r2SCAN meta-GGA run on MnFe2Pt2Co5 [P4/mmm, No. 123] finished: volume per atom = 12.3 Å³/atom
PET-OMat-S (machine-learned potential) run on Cd2Hg2SeTe3 [P1, No. 1] finished: volume per atom = 35.1 Å³/atom
SevenNet-0 (machine-learned potential) run on MgHfO3 [P4mm] finished: volume per atom = 14.0 Å³/atom
DFT (PBEsol) run on Cd3Zn2Se3Te2 [Cm, No. 8], -0.75% uniaxial strain along [100] finished: volume per atom = 27.7 Å³/atom
DFT (PBEsol) run on ZnB2GeN4 [I-42m, No. 121] finished: volume per atom = 8.3 Å³/atom
PET-OMat-S (machine-learned potential) run on La3HfN2 [I4/mmm] finished: volume per atom = 22.3 Å³/atom
DFT-LDA run on SO2 [Aea2] finished: volume per atom = 13.9 Å³/atom [measured: volume = 18.45 Å³/atom (143 K, diffraction)]
DFT (PBEsol) run on Ba3ZnTaNbO9 [P3m1, No. 156] finished: volume per atom = 13.5 Å³/atom
DFT (PBEsol) run on Hf2ZrSnO8 [I-42m] finished: volume per atom = 11.1 Å³/atom
PET-OMat-S (machine-learned potential) run on Ti10ON [P-1, No. 2], +1% uniaxial strain along [001] finished: volume per atom = 15.1 Å³/atom
HSE06 hybrid DFT run on TlHF2 [R-3m, No. 166] finished: volume per atom = 20.3 Å³/atom
DFT (PBEsol) run on Cd5SnS5Se [Pm, No. 6] finished: volume per atom = 20.6 Å³/atom
MACE-MPA-0+D3(BJ) (machine-learned potential) run on C18H10Cl2O2Se2 [P-1, No. 2], at 2 GPa finished: volume per atom = 10.8 Å³/atom
DFT (PBEsol) run on MnNiP [P4/nmm, No. 129] finished: volume per atom = 11.0 Å³/atom
PET-OMat-S (machine-learned potential) run on InSn2Sb3 [Cmcm, No. 63] finished: volume per atom = 29.3 Å³/atom
PET-OMat-S (machine-learned potential) run on PbGe2SeTe2 [Immm, No. 71] finished: volume per atom = 28.2 Å³/atom